First-principles data

At the r²SCAN level, the orthorhombic SrPtAuAl5 (100) surface in Imm2, #44 (4.1 Å thick film) shows an electron work function of 3.72 eV. According to SevenNet-0 (machine-learned potential), the (100) surface of Nb2Ni in I4/mcm (6.2 Å film) has a surface energy γ of 2.28 J/m². According to GGA-PBEsol, a (100) film of Pd8CuIn2 (roughly 13 angstroms thick, using the ordered phase's crystallographic axes, outermost indium atoms replaced by silver) has an average nearest-neighbor distance of 2.633 Å, an out-of-plane distance between the outermost atoms of 12.43 Å and a substituent–host nearest-neighbor distance in the film of 2.689 Å. At the HISS level, the (100) surface of SrGaAlSe4 in P4/nbm (11.5 Å film) shows an ionization energy of 7.00 eV. According to HSE06, neutral C_i in trigonal Mg3Y3IrCuZn in P3, #143 (27-atom supercell, elemental reference states) (remark: doubtful: it includes the strain energy of another functional's geometry) has a formation energy E_f of 0.86 eV. At the r²SCAN level, the (100) surface of Cs2AgCuBr6 in I4/mmm (3.7 Å film) shows a theoretical electronic band gap of 0.42 eV. At the r²SCAN+rVV10 level, a sheet of monoclinic Bi3SbS2Te4 in Pm, #6 (thickness 1 layer) shows a theoretical electronic band gap of 0.81 eV. At the GGA-PBEsol level, monoclinic In3PSb2 in Cm, #8 shows a bulk modulus B_0 of 48 GPa. According to r²SCAN+rVV10, neutral V_Ru in tetragonal TiRu2Al in P4/mmm, #123 (32-atom supercell, elemental reference states) (remark: doubtful: it includes the strain energy of another functional's geometry) has a formation energy E_f of 2.63 eV. According to HSE03+SOC, Ta_Ca in cubic Ca3AlO in Pm-3m, #221 (substitution level 1/24) (remark: doubtful) has a near-Fermi-level density of states (DOS, window half-width ≈ 0.4 eV) of 0.361 states/eV per atom. At the HSE06 level, the tetragonal SrCu4Ga4 (100) surface in I4/m, #87 (8.3 Å thick film) (remark: doubtful) shows a near-Fermi-level density of states (DOS, window half-width ≈ 0.2 eV) of 0.196 states/eV per atom. According to LDA, monoclinic Ag2Al2SSe3 in C2, #5 has an electron band mass of 0.15 mₑ. At the HSE06 level, Ag substituting for Co in Co2FeAl in Fm-3m (12.5% Ag) shows a near-Fermi-level density of states (DOS, window half-width ≈ 0.4 eV) of 0.184 states/eV per atom, a total magnetization of the cell of 22.01 Bohr magnetons and a largest on-site spin moment of 3.305 Bohr magnetons. According to r²SCAN, the monoclinic Li3Ba2TaN4 (001) surface in C2/c, #15 (19.2 Å thick film) has a surface energy γ of 0.94 J/m². According to r²SCAN, neutral V_In (site 5 of 5) in orthorhombic In8N3As5 in Pmm2, #25 (cell size N_atoms = 32) (remark: doubtful: the result may have an error that comes from the set-up or the analysis) has an avg. 1NN radial relaxation around the defect (+ outward, − inward) of 0.173 Å. According to HSE06, Cl_Se (site 3 of 3) in trigonal ordered ZnSe0.375Te0.625 in P3m1, #156 (substitution level 1/9) has a theoretical largest spacing between adjacent energy levels near the Fermi level of 0.884 eV and a theoretical E_gap (HOMO-LUMO) of 0.000 eV. At the r²SCAN+SOC level, the hexagonal CaPtP (11-20) surface in P63/mmc, #194 (4.0 Å thick film) shows an electron work function of 3.98 eV. At the LDA level, Ni_Rh in tetragonal RhCo3Al4 in P4/mmm, #123 (substitution level 1/4) (remark: doubtful: it includes the strain energy of another functional's geometry) shows a ΔE_sub of 1.00 eV. According to MACE-MPA-0 (machine-learned potential), cubic Mg2Sc6N in Fm-3m, #225 has a volume of 21.5 Å³/atom. At the GGA-PBEsol level, the (100) surface of Tc2P3 in C2/m (5.1 Å film) shows a surface energy γ of 1.21 J/m². When undoped Ca3SiO (Imma) is measured, the band gap is 0.87 eV (powder, diffuse reflectance). At the B3LYP level, S substituting for O in Ca3SiO in Imma (8.33% S) shows a theoretical largest spacing between adjacent energy levels near the Fermi level of 1.340 eV and a theoretical E_gap (HOMO-LUMO) of 1.340 eV. At the HSE03 level, a (001) film of thulium (approximately 8 Å thick, with La on the outermost Tm sites) shows a theoretical electronic band gap of 0.00 eV. At the r²SCAN+rVV10 level, VRu3Si2 in P4/mmm shows a near-Fermi-level density of states (DOS, window half-width ≈ 0.4 eV) of 0.382 states/eV per atom, a degree of spin polarisation around E_F of 39.37 % and a largest on-site spin moment of 1.137 Bohr magnetons. According to N12-SX, rhombohedral ordered Mg0.8Zn0.2Se in R3m, #160 has a theoretical electronic band gap of 3.11 eV.